Calculated properties

FePtPdNi in R3m | LAK | net magnetic moment 1.08 μB per atom
HfZr2S3Se3 in P3m1 | PET-MAD-S 1.6+D3(BJ) (machine-learned potential) | volume 23.9 Å³ per atom
Ge5SiN8 in Pm, +1% strain along the [010] axis, no transverse cell relaxation | AM05 | calculated smallest direct gap 2.506 eV
Na2SnO3 in Cmcm | LDA | calculated smallest direct gap 1.998 eV [expt.: Na2SnO3 (C2/c): band gap 4.2 eV (powder, diffuse reflectance at room temperature)]
cubic SrTiO3, -1.6% isotropic strain within the (001) plane | PBEsol | energy relative to the unstrained cell 8.031 meV/atom | mean in-plane stress, positive in tension -6.888 GPa
VZr2N3 in I4/mmm | PBE | net magnetic moment 0.27 μB per atom
Y3AlSi6N8O6 in Cm, fixed Y3ScSi6N8O6 cell | PBEsol | mean distance to the nearest neighbour 1.764 Å | mean distance from the Al site to its 9 nearest neighbours 2.443 Å
α-NaOH | PBE+D3 | volume 10.4 Å³ per atom [expt.: NaOH (P21/m): volume 10.98 Å³/atom (diffraction)]
BAlAsSb in R3m | PBEsol | calculated band gap 0.60 eV
GeC in P6_3/mmc | LDA (remark: doubtful: the gap is so narrow that the bands may be inverted) | hole mass (harmonic mean over directions) 0.484 m_e
Sc2TaNbO8 in P1 | PBEsol | formation energy -3.21 eV per atom
Y3InN4 in Pm-3m | r²SCAN | shear modulus (Hill average) 117.3 GPa | Young's modulus (Hill average) 285.3 GPa | elastic constant C11 314.3 GPa | elastic constant C12 93.89 GPa | elastic constant C44 122.3 GPa
MgHgS2 in R3m | PBEsol | hole mass (harmonic mean over directions) 0.265 m_e | shear modulus (Hill average) 16.52 GPa | Young's modulus (Hill average) 45.30 GPa | elastic constant C11 88.96 GPa | elastic constant C12 49.70 GPa
PdIr3GeSi in Pmma, at 9 GPa | PBE | volume 14.1 Å³ per atom
CsSrCl3 in P1, sheared by +2.25% between the [100] and [010] axes | HSE06@PBE | calculated band gap 6.27 eV
In2Ga2Se3Te in P3m1, -4.5% isotropic strain within the (0001) plane | PBE+D3(BJ) | energy relative to the unstrained cell 33.80 meV/atom | mean in-plane stress, positive in tension -4.516 GPa
marcasite FeS2 | HSE06 | calculated band gap 2.31 eV
Sn3GeSi2N8 in Pm, uniaxial [001] strain of -1% | PBE | energy relative to the unstrained cell 0.627 meV/atom | uniaxial stress, positive in tension -1.364 GPa
SnSi5Ge5C in Pm, +1% uniaxial strain along [100] | PBEsol | volume 20.3 Å³ per atom
Ti2WCr2B5 in R-3m | PBE | largest spin moment on one atom 0.090 μB
SnSiC2 in P-4m2, +2.4% isotropic strain within the (001) plane | PBE0 | calculated band gap 3.03 eV
TiSiO4 in F-43m | rigid-ion Morse (force field) | lowest optical phonon at the zone centre (negative if imaginary) 80.54 cm⁻¹
HInO2 in Pmn2_1, -1.2% isotropic strain within the (001) plane | PBE | lowest optical phonon at the zone centre (negative if imaginary) 99.70 cm⁻¹ | mean electronic relative permittivity 4.254 | long-wavelength refractive index (mean over directions) 2.062
MoSSe in P-6m2, -0.8% isotropic strain within the (0001) plane | PBE+D3(BJ) | calculated band gap 0.78 eV [expt.: MoSSe (P3m1): optical gap 1.78 eV (film, 1 layer, 0 K, photoluminescence of the neutral exciton)]
Mg3CuO4 in Pm-3m | PBEsol | bulk modulus 172 GPa
MgZnSSe in P3m1 | LDA | calculated band gap 1.55 eV
CrTaNbC3 in Amm2, spins alternating (100) planes | PBEsol | density of states within about 0.4 eV of the Fermi level 0.410 states/eV per atom | largest spin moment on one atom 1.869 μB | energy relative to the ferromagnetic start -31.45 meV per Cr atom
TaW3C2 in P63/mmc, at 8 GPa | CHGNet 0.3.0 (machine-learned potential) | volume 12.5 Å³ per atom
alpha-quartz SiO2 | revPBE | energy relative to the P41212 structure 15.91 meV/atom
InGaAl2Sb4 in Pmm2, under 3 GPa pressure | PBEsol | lowest optical phonon at the zone centre (negative if imaginary) 34.12 cm⁻¹
WNbO4 in Cmmm | PBE | density of states within about 0.2 eV of the Fermi level 0.496 states/eV per atom
CoNiGeSi in P2_1 | r²SCAN | density of states within about 0.2 eV of the Fermi level 0.416 states/eV per atom